[SevenNet-0 (machine-learned potential)] Ca2SiO4 [P-3m1]: structural energy difference relative to the Pnma form = 136.3 meV/atom
[PBEsol] cubic perovskite RbCdF₃, on the lattice of CsCdF3: static dielectric constant κ = 21.8
[rev-vdW-DF2] WSe₂ [No. 205]: V/N = 20.0 Å3/atom [observed: WSe2 (P63/mmc): volume = 20.26 Å³/atom (diffraction)]
[PBEsol] SnSi₂O₆ [No. 5], +1.5% biaxial strain in the (001) plane: maximum distance from O to its first-shell neighbors = 1.647 Å, strain along the (001) plane normal = -0.595 %
[PBE] LuPrSn₆ [No. 123]: V/N = 26.3 Å3/atom
[r2SCAN] Ni₂Cu₅ [No. 166], -2.4% biaxial strain in the (0001) plane: calculated electronic band gap = 0.00 eV
[rev-vdW-DF2] PbCdS₂ [No. 38]: crystallographic density D_x = 6.670 g/cm^3, mean nearest-neighbour distance = 2.695 Å, cell parameter a = 4.115 Å, cell length b = 3.943 Å, c = 11.78 Å, average S-site bond length (3 nearest neighbors) = 2.802 Å
[PBE] PbTiSb2 [R3m], -3.6% uniaxial strain along [0001] (remark: without LO-TO splitting): highest phonon wavenumber at q = 0 (without LO–TO splitting) = 249 1/cm
[LDA] ZrGeO₄ [No. 31], -1.5% biaxial strain in the (100) plane: hole effective mass (harmonic mean over directions) = 1.721 m_0
[MACE-MPA-0 (machine-learned potential)] TaVH [No. 8], +1.5% biaxial strain in the (001) plane: energy relative to the unstrained structure = 3.431 meV/atom, average in-plane normal stress (+ tensile, − compressive) = 3.180 GPa
[vdW-DF] KLaHf₂O₆ [No. 121]: V/N = 14.3 Å3/atom
[PBE] Ti₃Ge₂Si [No. 194]: E_form = -0.45 eV atom⁻¹
[PBE] WO₃ [No. 129], +2% uniaxial strain along [110]: min. optical phonon freq. at Γ (imag. as negative) = -297.9 1/cm
[MACE-MPA-0 (machine-learned potential)] BiAlAsSb [No. 160]: V/N = 25.9 Å3/atom
[r2SCAN] ZrTiSi2 [Pmn21], +1% biaxial strain in the (010) plane: density of states within about 0.2 eV of the Fermi energy = 0.277 states/eV per atom
[PBEsol] La₂RuAlO₆ [No. 123]: crystallographic density D_x = 7.299 g/cm^3, mean nearest-neighbour distance = 2.057 Å, cell parameter a = 3.853 Å, c = 7.691 Å, average Ru-site bond length (6 nearest neighbors) = 1.952 Å
[PBEsol] AuCu₂AsS₄ [No. 111]: V/N = 19.1 Å3/atom
[r2SCAN] CdCr₃Ni₈O₁₆ [No. 115]: maximum local spin moment = 2.110 Bohr magnetons
[PBE] KNaZn₂F₆ [No. 225], at 9 GPa: cell parameter a = 7.914 Å, crystallographic density D_x = 4.112 g/cm^3, mean nearest-neighbour distance = 2.142 Å, smallest first-neighbour distance of potassium = 2.798 Å, maximum distance from K to its first-shell neighbors = 2.798 Å, volume change = -9.332 %
[revPBE] cubic ZrO₂: V/N = 11.2 Å3/atom [observed: volume = 10.99 Å³/atom (diffraction)]
[PBE] Cu4Co3Ni [P4/mmm]: V/N = 11.4 Å3/atom
[PBE0@PBE] BC8 C, +2.4% biaxial strain in the (110) plane: calculated electronic band gap = 4.36 eV [observed: unstrained C (diamond, Fd-3m): band gap = 5.5 eV]
[PBE] Ba2ScTaO6 [P4/mmm], -3.6% biaxial strain in the (001) plane: min. optical phonon freq. at Γ (imag. as negative) = -61.01 1/cm
[PBEsol] CaMnBi₂ [No. 129], +3.6% biaxial strain in the (100) plane (remark: doubtful): energy relative to the unstrained structure = 11.46 meV/atom
[PBE] MnS [No. 166], -0.75% biaxial strain in the (0001) plane: cell parameter a = 3.612 Å, c = 8.885 Å, crystallographic density D_x = 4.316 g/cm^3, mean nearest-neighbour distance = 2.558 Å, smallest first-neighbour distance of manganese = 2.558 Å, maximum distance from Mn to its first-shell neighbors = 2.558 Å [observed: unstrained MnS (cubic): density = 3.99 g/cm³ (298 K)]
[MACE-MPA-0 (machine-learned potential)] CdMnSe₂ [No. 166]: E_form = -0.45 eV atom⁻¹
[PBE] Ti3MoRuCo [P4mm], +0.5% biaxial strain in the (001) plane: strain along the (001) plane normal = -0.341 %
[PBE+D3(BJ)] 2H β-GaSe, at 1 GPa: hole effective mass (harmonic mean over directions) = 0.203 m_0 [observed: GaSe (hexagonal, P63/mmc) at ambient pressure: hole mass = 0.8 m_e (in the basal plane)]
[PBE] Li₂TaNbO₆ [No. 148], +1.5% biaxial strain in the (0001) plane (remark: without LO-TO splitting): highest phonon wavenumber at q = 0 (without LO–TO splitting) = 860 1/cm
[PBEsol] YSnSbS₄, sheet (remark: doubtful): E_vac − E_CBM = 4.67 eV
[PBEsol] In4Al2N5Sb [Cm]: V/N = 16.7 Å3/atom
[r2SCAN] Sr₃SeTe₂ [No. 187], on the lattice of Ca3SeTe2: conduction-band effective mass = 0.45 m_0